Computed values

DFT-PBEsol run on tetragonal WP (tungsten monophosphide) (I4₁md, tetragonal), (100) surface, 6.4 Å film finished: electronic density of states near the Fermi level (within about 0.2 eV) = 0.670 states/eV per atom
PBE0 run on rosiaite-type lead metaantimonate, tungsten atom occupying an antimony lattice site, 1 in 12 (remark: doubtful) finished: calculated widest DOS gap near the Fermi level E_F = 2.089 eV [experimental value: PbSb2O6 (P-31m): optical gap 3.54 eV (taking the edge as indirect, at an unstated temperature, by diffuse reflectance, on a powder)]
PET-OMat-S+D3(BJ) (machine-learned potential) run on rhombohedral BiSbSeTe₂ (R3m, rhombohedral), sheet, 1 layer finished: E_form = -0.17 eV/atom
DFT-PBEsol run on orthorhombic Zn₃SSe₂ (Cmc2₁, orthorhombic) finished: E_form = -0.71 eV/atom
DFT-PBEsol run on WZ aluminium arsenide, germanium atom occupying an aluminum lattice site, 1 in 24 finished: substitution energy = 1.64 eV
rev-vdW-DF2 run on orthorhombic SnGeSSe (Pmc2₁, orthorhombic), sheet, 3 layers (remark: doubtful) finished: E_vac − E_CBM = 4.40 eV
DFT (LDA) run on trigonal strontium calcium fluoride (Sr₂CaF₆) (P3̄m1, trigonal), neutral hydrogen interstitial, 36-atom cell finished: displacement d_max of the most displaced host atom = 0.018 Å
DFT-PBEsol run on rhombohedral elemental antimony (R3̄m, rhombohedral) finished: mean atomic volume = 29.6 A^3/atom [experimental value: volume 29.99 Å³/atom (78 K, diffraction)]
DFT-PBE run on scandium aluminum nitride (Sc₂AlN₃), (10-10) film, about 8 Å thick ({211} on the underlying cubic axes), with Y for the outermost Sc finished: calculated direct gap E_g,dir = 0.500 eV
DFT-PBE run on orthorhombic GaAl₃PSbAs₂ (Amm2, orthorhombic), neutral antisite gallium on the aluminum sublattice (next to 2 As and 2 P), 32-atom cell finished: calculated widest DOS gap near the Fermi level E_F = 0.436 eV, calculated HOMO-LUMO gap = 0.436 eV
DFT-PBE run on TiGeSi (F222), Zn substituting for Ge, 1 in 12 finished: a = 4.934 Å, b lattice parameter = 8.461 Å, c lattice constant = 8.720 Å, mean dopant-site bond length (CN = 10) = 2.730 Å, volume change per atom = 0.147 %
DFT-PBE run on Ga₂TeSe, sheet (remark: doubtful) finished: E_vac − E_CBM = 4.34 eV
DFT-PBE run on Ba3CaF4Cl4 (I4mm) finished: mean atomic volume = 22.8 A^3/atom
DFT-PBE run on rhombohedral Cd₅STe₄ (112̄0) surface (R3m, rhombohedral), 6.7 Å film (remark: doubtful: it includes the strain energy of another functional's geometry) finished: surface formation energy = 0.21 J m⁻²
MACE-MPA-0+D3(BJ) (machine-learned potential) run on Cd4SSeTe2 (Cm) finished: B_0 = 44 GPa
SevenNet-0 (machine-learned potential) run on trigonal lithium fluoride (Li₂F) (P3̄m1, trigonal), (112̄0) surface, 7.2 Å film finished: surface formation energy = 0.32 J m⁻²